Calculated properties

[r²SCAN+rVV10] BaZn₂Sb₂ (space group I4/mmm, #139): magnetic moment = 0.00 μB/atom
[r2SCAN meta-GGA] Sn₂PS (space group P4/mmm, #123): theoretical band gap = 0.00 eV
[optB86b-vdW] SrCaN (space group P3m1, #156): volume = 25.9 Å³/atom
[r²SCAN+rVV10] K2BaSnS4 (space group Cm): hydrostatic piezoelectric coefficient = 3.7 pC/N, largest piezoelectric shear coefficient = 61.4 pC/N, largest coupling of a shear thickness vibration = 28.0 %
[r²SCAN+rVV10] Rb₂BaHg₂F₄ (space group Cmmm, #65): volume = 25.2 Å³/atom
[r²SCAN+rVV10] RbHgAuSe2 (space group Pccm): magnetic moment = 0.00 μB/atom
[r2SCAN meta-GGA] β-K₂CO₃: electronic permittivity = 2.29, lowest optical vibration at Γ = 61 cm⁻¹, highest vibration at Γ, with the longitudinal shift = 1513 cm⁻¹
[r2SCAN meta-GGA] B1 ZnO: bulk modulus = 193 GPa [experimental value: bulk modulus 194 GPa (powder, 300 K, high-pressure X-ray diffraction)]
[r2SCAN meta-GGA] YAuPb (space group F-43m, #216): density = 10.43 g/cm³, energy above competing phases = -97 meV/atom, cohesive energy = 4.28 eV/atom, states at Fermi level = 0.034 per eV per atom
[r²SCAN+rVV10 with independent particles and HSE06's gap, at long wavelengths] LiScIn2Br6 (space group Fm-3m): long-wave birefringence by independent particles = 0.000, long-wave refractive index by independent particles = 2.12
[r2SCAN meta-GGA] In₃BS₃ (space group P2₁/m, #11): magnetic moment = 0.00 μB/atom
[r²SCAN+rVV10] LiHg₂In (space group P4/mmm, #123): theoretical band gap = 0.00 eV
[DFT (PBEsol)] Lu₂IrH₂ (space group I4/mmm, #139): phonon-limited resistivity at 300 K along the best direction = 8.25 μΩ cm, ratio of the highest to the lowest resistivity by direction = 1.27, phonon-limited resistivity at 77 K by Ziman's formula = 1.61 μΩ cm, rise of the phonon-limited resistivity with temperature at 300 K = 0.386 % per K, Drude lifetime of the electrons at 300 K = 29.3 fs, plasma energy in PBEsol = 4.33 eV
[r²SCAN+rVV10] Nb₂NS₂ (space group P-3m1, #164): theoretical band gap = 0.00 eV
[r2SCAN meta-GGA] Li₄Cd₃ZnP₄ (space group P-4m2, #115): magnetic moment = 0.00 μB/atom
[r²SCAN+rVV10] LuAgCd₂Se₄ (space group P3m1, #156): volume = 26.8 Å³/atom